Compound & Symmetry & Case & expt. & Functional & Remark & Result \\
\hline
CoI$_2$ (cobalt(II) iodide) & - & ultrathin sheet, with the lattice vectors of CdI$_2$ & - & MS2 & - & EA 5.0 eV \\
SnGeSSe$_3$ & P3m1 & biaxial ε$_∥$ = +1.6%, (0001) plane & - & HSE06+D3 & - & calculated lowest direct band-gap energy E$_{dir}$ 1.138 eV; E$_{strained}$ − E$_{unstrained}$ 5.410 meV/atom; mean in-plane stress σ$_∥$ (positive = tensile) 2.213 GPa \\
BeZn4S3Se2 & I-4m2 & - & - & DFT-r2SCAN & - & CBM effective mass 0.20 m_e \\
Ca$_2$LuPd$_7$P$_3$ & I$\bar{4}$m2 & - & - & DFT-PBEsol & - & wavenumber of the lowest-lying optical phonon at the Brillouin zone centre (negative if imaginary) 58.86 cm⁻¹ \\
Ru$_2$PtAl$_4$ & R$\bar{3}$m & - & - & DFT-r2SCAN & - & D(E) averaged from about 0.2 eV below to about 0.2 eV above E$_F$ 0.411 states/eV per atom; Voigt–Reuss–Hill shear modulus 71.33 GPa; Young's modulus E in the Hill approximation 188.6 GPa; single-crystal elastic constant C11 301.9 GPa; single-crystal elastic constant C12 127.6 GPa; single-crystal elastic constant C13 118.5 GPa \\
AgSc$_2$AlO$_5$ & P3m1 & - & - & rev-vdW-DF2 & - & CBM effective mass 0.57 m_e \\
LiAlSnSe$_4$ & I$\bar{4}$ & - & - & DFT-r2SCAN & - & onset of the high-absorption region (α ≥ 10/μm) 2.543 eV; reflectance (589 nm) 23.26 %; n(589 nm) 2.863; extinction coefficient κ (λ = 589 nm) 0.014; n(193 nm) 2.107; extinction coefficient κ (λ = 193 nm) 1.814 \\
Ni3In & P63/mmc & at 8 GPa & Ni3In (P63/mmc) at ambient pressure: band gap 0 eV (a metal, no gap) & BEEF-vdW & - & calculated band gap 0.0 eV \\
Sc$_4$TaP$_5$ & Immm & - & - & SevenNet-l3i5 (machine-learned potential) & - & formation energy per atom -1.3 eV atom⁻¹ \\
C$_2$H$_6$Hg$_2$O$_6$S$_2$ & C2/c & at 4.5 GPa & - & r²SCAN+D3(BJ) & doubtful & harmonic mean of the directional hole effective masses 2.032 m_e \\
O1-nickel dioxide & P$\bar{3}$m1 & - & - & r²SCAN+rVV10 & - & formation energy per atom -0.9 eV atom⁻¹ \\
Zr$_8$Rh$_2$FeNi & P42$_1$2 & biaxial ε$_∥$ = -2.25%, (001) plane & - & DFT-r2SCAN & - & cell volume per atom 19 A^3/atom \\
YS (yttrium monosulfide) & F$\bar{4}$3m & - & YS (Fm-3m): band gap 0 eV (a metal, no gap) & DFT-r2SCAN & - & calculated band gap 0.0 eV \\
β-O & R-3m & - & - & r²SCAN+rVV10 & - & harmonic mean of the directional hole effective masses 3.632 m_e; largest local spin magnetic moment μ$_{spin}$ 0.832 Bohr magnetons \\
HfMoVTe$_6$ & P3m1 & - & - & DFT-HSE06 & - & total magnetic moment per atom 0.2 μB/atom \\
Hg$_3$Ag & Pmm2 & with the lattice vectors of Au$_3$Ag & - & DFT-PBEsol & - & D(E) averaged from about 0.2 eV below to about 0.2 eV above E$_F$ 0.228 states/eV per atom \\
NbMnGa & I4mm & - & - & AM05+SOC & doubtful & total magnetic moment per atom 0.0 μB/atom \\
Ca$_4$ZnCu$_5$In$_2$ & Amm2 & with the lattice vectors of Ca$_4$ZnCu$_5$Al$_2$ & - & DFT-r2SCAN & - & avg. NN distance r$_{NN}$ 2.743 Å; average In-site bond length (6 nearest neighbors) 2.703 Å \\
VCoGe & P4/nmm & - & - & DFT-PBEsol & - & wavenumber of the lowest-lying optical phonon at the Brillouin zone centre (negative if imaginary) 118.6 cm⁻¹ \\
ordered Sn$_{2.5}$Si$_{1.5}$C & Imm2 & - & - & vdW-DF2 & - & formation energy per atom 0.8 eV atom⁻¹ \\
TaWMo$_2$C$_4$ & P3m1 & - & - & MACE-MPA-0 (machine-learned potential) & - & wavenumber of the lowest-lying optical phonon at the Brillouin zone centre (negative if imaginary) 87.93 cm⁻¹ \\
Y$_6$In$_2$N & Fm$\bar{3}$m & - & - & MACE-MPA-0 (machine-learned potential) & - & formation energy per atom -0.7 eV atom⁻¹ \\
MgNb5O12 & C2 & - & - & DFT-PBEsol & - & D(E) averaged from about 0.4 eV below to about 0.4 eV above E$_F$ 0.248 states/eV per atom \\
C2As2O6S2 & C2/c & at 6 GPa & - & HSE06+D3(BJ) & without LO-TO splitting & highest phonon wavenumber at q = 0 (without LO–TO splitting) 1672 cm⁻¹ \\
CS$_2$ (carbon disulfide) & P4$_2$/mnm & at 1.5 GPa & CS2 (Cmce) at ambient pressure: highest zone-centre phonon 1530 cm⁻¹ (ATR infrared) & r²SCAN+rVV10 & without LO-TO splitting & highest phonon wavenumber at q = 0 (without LO–TO splitting) 1537 cm⁻¹ \\
Cs4PtO4 & C2/m & +3% biaxial strain in the (001) plane, other dimensions held & - & SevenNet-0 (machine-learned potential) & - & E$_{strained}$ − E$_{unstrained}$ 8.177 meV/atom; mean in-plane stress σ$_∥$ (positive = tensile) 1.491 GPa \\
ULa$_2$O$_6$ & P$\bar{3}$m1 & - & - & DFT-HSE06 & - & calculated lowest direct band-gap energy E$_{dir}$ 3.574 eV \\
Ru$_2$AgCu$_3$ & Amm2 & uniaxially strained by +3% along [001], zero transverse strain & - & r²SCAN+SOC & - & D(E) averaged from about 0.2 eV below to about 0.2 eV above E$_F$ 1.063 states/eV per atom; E$_{strained}$ − E$_{unstrained}$ 8.012 meV/atom; axial stress under uniaxial loading (tensile positive) 5.965 GPa \\
LiIrS$_2$ & P$\bar{3}$m1 & - & - & DFT-PBEsol & - & low-frequency dielectric constant 16 \\
CO2 & Pbcn & - & - & r²SCAN+rVV10 & doubtful & length of lattice vector a 4.732 Å; cell parameter along the b axis 6.174 Å \\
LaIn$_2$BiSe$_4$ & P2/m & biaxial ε$_∥$ = -1.2%, (010) plane & - & DFT-HSE06 & doubtful: the gap is so narrow that the bands may be crossed or inverted & calculated lowest direct band-gap energy E$_{dir}$ 0.762 eV \\
Ag2IrBr6 & R-3 & - & - & rVV10 & without LO-TO splitting & highest phonon wavenumber at q = 0 (without LO–TO splitting) 204 cm⁻¹ \\